Simulation summary

Experiment gives unstrained PbO (P4/nmm) a = 3.963, c = 5.009 Å (182 K, diffraction). r²SCAN+rVV10 predicts that α-PbO (+1.5% uniaxial strain along [001]) (remark: doubtful: the pseudopotential, basis or grid may have caused an error) has a lattice constant c of 5.064 Å.

DFT (r2SCAN) predicts that Ca$_{4}$RbKCs$_{2}$Sb$_{4}$ in I4mm (-1.5% uniaxial strain along [100]) (remark: without LO-TO splitting) has a highest zone-center phonon frequency of 229 cm⁻¹.